First-principles data

| crystal | space group | case | experiment | functional | remark | result |
|---|---|---|---|---|---|---|
| ordered BiI2.5Cl0.5 | Cm, #8 | - | - | r2SCAN+rVV10 | - | volume per atom 41.9 Å³ per atom |
| Li4MgSeS2 | R3m, #160 | temperature: 300, bands: hse06, carriers: holes, doping: 19 | - | strained cells' stresses (r2SCAN) | - | longitudinal modulus M passed to AMSET 93 GPa |
| ThBiAs | P4/nmm, #129 | - | - | r²SCAN | - | volume per atom 28.2 Å³ per atom |
| In3AsTeSe2 | Pmm2, #25 | - | - | GGA-PBE | - | formation energy -0.38 eV/atom |
| NaC4N3 | R-3c, #167 | - | - | r²SCAN | without LO-TO splitting | maximum zone-center phonon frequency (no LO-TO splitting) 2283 1/cm |
| hexagonal Li2O2 | P63/mmc | - | - | r²SCAN | - | shear modulus μ 57 GPa; Young modulus 139 GPa |
| AlPO4 | C2221, #20 | - | AlPO4 (P3221): electronic permittivity 2.35 (along c, optical value quoted from Weber's handbook) | r²SCAN | - | clamped-ion dielectric permittivity ε(∞) 2.23 |
| BaZnSiO4 | I-4 | - | - | r²SCAN | - | volumetric mass density 4.57 g/cm3; E_compound − E_competing phases 53 meV/atom; cohesive energy 5.54 eV/atom |
| Cr2Ti2CN3 | P4/mmm, #123 | - | - | r²SCAN | - | magnetic moment per atom 0.00 Bohr magnetons per atom |
| ScRhPd2H2 | C2, #5 | no spin | - | r²SCAN | - | formation energy -0.56 eV/atom |
| LiY3SiSe6S | P21, #4 | - | - | r2SCAN+rVV10 | - | volumetric mass density 4.99 g/cm3; E_compound − E_competing phases 6 meV/atom; cohesive energy 4.96 eV/atom |
| C14 HfAl2 | P63/mmc, #194 | - | - | r²SCAN | - | hyperbolic window width ΔE 0.00 eV; chroma C* 1; L* colour parameter 79; CIE a* -1; b* 0.00; minimum plasma energy over polarizations 2.26 eV |
| LiMg2Pd | Fm-3m, #225 | - | - | r²SCAN | - | hyperbolic window width ΔE 0.00 eV; chroma C* 22; L* colour parameter 93; CIE a* -7; b* 21; minimum plasma energy over polarizations 7.28 eV |
| ThTe | Fm-3m, #225 | - | - | r2SCAN+rVV10 | - | magnetic moment per atom 0.00 Bohr magnetons per atom |
| cubic Laves phase ThOs2 | - | - | - | GGA-PBEsol | - | smallest principal value of the phonon-limited resistivity tensor at 300 K 93.46 uOhm cm; ratio of the resistivity along the least conductive direction to that along the most conductive 1.00; electron-phonon resistivity at 77 K in the Ziman approximation 19.29 uOhm cm; phonon-limited TCR at 300 K 0.34 % per K; Drude transport lifetime τtr at T = 300 K 6.2 fs; PBEsol plasma energy 2.90 eV |
| LiPd2PtH2 | Pmm2, #25 | - | - | r²SCAN | - | magnetic moment per atom 0.00 Bohr magnetons per atom |
| Be2PdS3 | P42/mmc, #131 | temperature: 300, bands: hse06, carriers: holes, doping: 19 | - | perturbation theory (r2SCAN) | - | AMSET input high-frequency relative permittivity 7.3 |
| NaBaBi | P63/mmc | - | - | r2SCAN+rVV10 | - | volumetric mass density 5.51 g/cm3; E_compound − E_competing phases 113 meV/atom; cohesive energy 2.83 eV/atom; DOS(EF) 0.01 per eV per atom |
| ZnB2Se4 | I-4, #82 | - | - | HSE | - | calculated energy gap 3.20 eV |
| CsClF4 | Cmmm, #65 | - | - | HSE | - | clamped-ion dielectric permittivity ε(∞) 2.20; lowest zone-center optical phonon frequency -30 1/cm; maximum zone-center phonon frequency with LO-TO splitting 697 1/cm |
| YPd2Al3 | P6/mmm, #191 | - | - | r²SCAN | - | ρ(300 K) 14.3 uOhm cm |
| c-BN | - | - | refractive index 2.12 (cubic); BN (hexagonal layered (hBN), P63/mmc): size of the birefringence 0.9 (single crystal, at 250 nm, optically negative, imaging spectroscopic ellipsometry) | r2SCAN, of the electrons alone, at long wavelengths | - | refraction index 2.110; optical birefringence 0.000 |
| ordered In0.5Ga0.25Al0.25P | Pc, #7 | - | - | DD-RSH-CAM with spin-orbit coupling | - | calculated difference between the lowest direct and fundamental band gaps (E_dir − Eg) in DD-RSH-CAM 0.00 eV |
| Tl3VSe4 | I-43m | temperature: 600, doping: 21 | - | a constant relaxation time in r2SCAN with spin-orbit coupling | - | n-type Seebeck coefficient S (CRTA, n = 10²¹ cm⁻³, T = 600 K) -200 μV/K; Seebeck coefficient at 600 K and a hole concentration of 10²¹ cm⁻³ in the constant relaxation time approximation 186 μV/K |